DFT-r2SCAN run on CaLaSSe in P4mm finished: N(E) within ~0.2 eV of E_F = 0.320 states/eV per atom, Voigt–Reuss–Hill shear modulus = 39.14 GPa, isotropic Young's modulus in the Voigt–Reuss–Hill (VRH) scheme = 98.27 GPa, elastic stiffness c11 = 115.2 GPa, elastic stiffness c12 = 65.95 GPa, elastic stiffness c13 = 21.07 GPa
DFT-HSE06 run on C4Si3Ta in Amm2 finished: calculated energy gap = 0.00 eV
DFT-HSE06 run on Br2IIn in P6_3/mmc, with the lattice vectors of TlBr2I finished: calculated minimum direct band gap = 2.467 eV, elastic stiffness c11 = 7.98 GPa, elastic stiffness c12 = 5.66 GPa, elastic stiffness c13 = 8.90 GPa, elastic stiffness c33 = 20.56 GPa, elastic stiffness c44 = 0.20 GPa
DFT (LDA) run on F6PtTa in C2/m finished: N(E) within ~0.2 eV of E_F = 0.464 states/eV per atom
PBEsol+DMFT run on C2TiZr2 in Immm finished: max. long-lived d moment (PM state) = 0.125 Bohr magnetons, largest instantaneous d-electron local moment = 1.536 Bohr magnetons, mass enhancement m*/m = 1.075
DFT-PBEsol run on Al2As3B4PSb2 in Cm, under uniaxial strain of +1.5% in the [010] direction finished: electron effective mass = 0.31 mₑ
r2SCAN+rVV10 run on Fe2NbP2Zr in Pmn2_1, under +4.5% shear between [001] and [010] (remark: doubtful: the average over energy may be far from the value at the Fermi level itself, and can even change the other way) finished: N(E) within ~0.4 eV of E_F = 0.590 states/eV per atom
PET-OMat-S (machine-learned potential) run on GaNi2Ti in P4/mmm finished: formation energy = -0.42 eV/atom; vs measured: GaNi2Ti (Fm-3m): formation enthalpy -170 kJ/mol (give or take 0.023, by high-temperature direct reaction calorimetry)
HISS run on CrMoSb4 in Cm, ε_biax = +2.4% in the (001) plane finished: N(E) within ~0.4 eV of E_F = 0.298 states/eV per atom, largest local magnetic moment (spin contribution) = 3.759 Bohr magnetons
GW (G0W0 from r2SCAN) run on NbSe2Cl2, sheet, +2% uniaxial strain in its plane, at right angles to a shortest lattice vector finished: calculated minimum direct band gap = 2.978 eV
BLYP run on OsP4 in C222_1 finished: hole conductivity effective mass (directional harmonic mean) = 0.417 mₑ
DFT-PBEsol run on FeSc4 in I4/m finished: N(E) within ~0.2 eV of E_F = 1.010 states/eV per atom
DFT-r2SCAN run on Co5Cr in P-62m (remark: doubtful) finished: formation energy = 0.11 eV/atom
MACE-MPA-0 (machine-learned potential) run on BeMg3N2O in P4/mmm finished: minimum optical phonon frequency ω_min at the Γ point (imaginary modes negative) = 181.7 cm-1
HSE06+D3 run on BiISe in P2_1/m finished: mean atomic volume = 36.7 Å³/atom; vs measured: BiISe (Pnma): volume 32.34 Å³/atom (293 K, diffraction)
DFT (LDA) run on Fe3Pd in Cmmm finished: N(E) within ~0.2 eV of E_F = 0.926 states/eV per atom, average v_F = 3.198 10⁵ m/s, DOS spin polarization near E_F = -22.40 %, largest local magnetic moment (spin contribution) = 2.639 Bohr magnetons